Simulation summary

crystal & symmetry & case & experimental value & functional & remark & result \\
\hline
zirconium ditelluride & P$\bar{3}$m1 & - & - & PBE+D3(BJ) & - & volume per atom 28.4 A^3/atom \\
BaHfTe$_3$ & Pnma & (100) face, d$_{slab}$ = 8.0 Å & - & DFT-PBEsol & - & mean nearest-neighbor separation 2.879 Å; z$_{max}$ − z$_{min}$ of the slab's atomic positions 6.986 Å; shortest interatomic distance d$_{min}$ 2.650 Å \\
Al$_2$PbGeI$_2$ & - & two-dimensional crystal & - & DFT-PBE & - & calculated ε(lowest unoccupied) − ε(highest occupied) 0.000 eV \\
vanadium disulfide & P$\bar{3}$m1 & two-dimensional crystal, layer number N = 1 & - & r2SCAN+rVV10 & - & work function Φ 5.61 eV \\
Zn$_3$Si$_2$GeN$_6$ & C2/m & - & - & DFT (LDA) & - & volume per atom 8.7 A^3/atom \\
SnGe & P6$_3$mc & - & - & GFN1-xTB (tight binding) & - & elastic tensor component C$_{44}$ 19.02 GPa; polycrystalline Poisson's ratio ν (Hill average) 0.340; v$_L$ (polycrystal) 4.138 km/s; isotropic aggregate V$_S$ 2.037 km/s; Debye temperature from elastic wave velocities 223.6 K \\
Cd2SeTe & P3m1 & (11-20) surface, 13.3 Å film & - & DFT (LDA) & doubtful: it includes the strain energy of another functional's geometry & specific surface energy 0.35 J/m² \\
YTi2Ga4 & I4/mmm & Si substituting for Ga, 1 in 16 & - & DFT (LDA) & - & density of states within about 0.4 eV of the Fermi energy 0.746 states/eV per atom \\
TiSe$_2$O$_6$ & P2$_1$/c & - & - & B3LYP & - & calculated bandgap 4.32 eV \\
Sr$_4$Ti$_2$NbSnO$_{12}$ & I4/mmm & - & - & MACE-MPA-0 (machine-learned potential) & - & max. Γ phonon freq. (computed cell) 722.5 cm-1; ΔE$_{mix}$ vs. P4/mmm Sr$_2$TiSnO$_6$ and P4/mmm Sr$_2$TiNbO$_6$ -15.47 meV/atom \\
RuCo2NiSi8 & P2/m & - & - & DFT-PBE & - & mean Co–neighbor distance (8 nearest neighbors) 2.332 Å \\
vanadium diselenide & P$\bar{3}$m1 & two-dimensional crystal, number of layers: 2 & VSe2 (P-3m1): work function 5 eV (film, 1 layer, 300 K, synchrotron photoemission) & rev-vdW-DF2 & not the ground state & work function Φ 5.26 eV \\